Calculated properties

Cs2CuCl (cesium copper chloride) (space group Cmcm) | DFT-r2SCAN | energy of formation: -0.9 eV per atom
Ru-Pb compound RuPb2 (space group I4/mcm) | DFT (LDA) (remark: doubtful: it includes the strain energy of another functional's geometry) | energy of formation: 0.3 eV per atom
Ta-Nb-Rh-In compound TaNbRh2In (space group Cmcm) | DFT-PBEsol | energy of formation: -0.4 eV per atom
Cs2MgCl4 (space group I4/mmm) | r2SCAN+D3(BJ) | energy of formation: -2.3 eV per atom
In3AsS2Se4 (space group Cm) | DFT (LDA) | energy of formation: -0.5 eV per atom
Nb-Pd compound NbPd4 (space group I4/m) | DFT-r2SCAN | energy of formation: -0.4 eV per atom
Ag-In-Sn compound AgInSn (space group P63mc) | PET-OMat-S (machine-learned potential) | energy of formation: 0.0 eV per atom
ordered W0.5Mo0.5Ge0.5Si1.5 (space group Cm) | DFT (LDA) (remark: doubtful: it includes the strain energy of another functional's geometry) | energy of formation: -0.4 eV per atom
Ta3V3CN2 (space group P3m1) | DFT-r2SCAN | energy of formation: -0.8 eV per atom
Cd-Rh-Ni-Pb compound CdRhNiPb (space group F-43m) | r2SCAN-L | energy of formation: 0.1 eV per atom
Rb2YbCl4 (rubidium ytterbium chloride) (space group I4/mmm) | DFT-PBEsol | energy of formation: -2.1 eV per atom
KNbO3 (potassium niobium oxide) (space group Amm2) | SevenNet-0 (machine-learned potential) | energy of formation: -2.5 eV per atom [experimental value: formation enthalpy = -1336 kJ/mol (orthorhombic perovskite, powder, 298 K, oxide melt solution calorimetry with thermochemical cycle)]
ordered Zr0.5Ti0.5F3 (space group Fm-3m) | DFT-r2SCAN (remark: not the ground state) | energy of formation: -3.7 eV per atom
Cs2NaIrO6 (cesium sodium iridium oxide) (space group Fm-3m) | DFT-PBEsol | energy of formation: -1.1 eV per atom
ScCo2Si2 (scandium cobalt silicide) (space group I4/mmm) | DFT-PBEsol | energy of formation: -0.9 eV per atom
YPdCu2 (space group Fm-3m) | DFT-PBEsol | energy of formation: -0.3 eV per atom
SrCu4P2 (space group R-3m) | optB88-vdW | energy of formation: -0.4 eV per atom
Ba2OsH6 (barium osmium hydride) (space group Fm-3m) | MS1 | energy of formation: -0.6 eV per atom
KNa2P (potassium sodium phosphide) (space group Pmmn) | DFT-r2SCAN | energy of formation: -0.4 eV per atom
K2AlF5 (potassium aluminum fluoride) (space group P4/mmm) | PET-MAD-S 1.6 (machine-learned potential) | energy of formation: -3.5 eV per atom
Nb2CuGe (space group P4/mmm) | MACE-MPA-0 (machine-learned potential) | energy of formation: -0.2 eV per atom
BaCaSnBi (space group Pmmm) | DFT-PBEsol | energy of formation: -0.7 eV per atom
SeAs2O6F2 (space group P-3) | LAK (remark: doubtful: it includes the strain energy of another functional's geometry) | energy of formation: -1.2 eV per atom
ordered CaGe0.5Si0.5N2 (space group I-4) | MACE-MPA-0+D3(BJ) (machine-learned potential) | energy of formation: -1.1 eV per atom
Cu-Ag compound CuAg (space group Pmmn) | DFT-HSE06 (remark: doubtful: it includes the strain energy of another functional's geometry) | energy of formation: 0.1 eV per atom
Ti4RuPd (space group P4/mmm) | MS-PBEl | energy of formation: -0.5 eV per atom
Ta2GeSi3 (space group Amm2) | r2SCAN+rVV10 | energy of formation: -0.3 eV per atom
Th3P4-type Zr3N4 | PET-OMat-S (machine-learned potential) | energy of formation: -1.6 eV per atom
Cs2PbCl5Br (space group I4mm) | PBEsol+D3 | energy of formation: -1.5 eV per atom
Au-Ag compound AuAg (space group R-3m) | DFT-HSE06 (remark: doubtful: it includes the strain energy of another functional's geometry) | energy of formation: 0.0 eV per atom [experimental value: Ag0.5Au0.5 (alloy, Fm-3m): formation enthalpy = -0.95 kcal/mol (solid solution)]
NaBrF2 (space group P63/mmc) | PET-MAD-S 1.6 (machine-learned potential) | energy of formation: -1.8 eV per atom
BeCuGe2As4 (space group I-42m) | r2SCAN+SOC (remark: doubtful: it includes the strain energy of another functional's geometry) | energy of formation: -0.1 eV per atom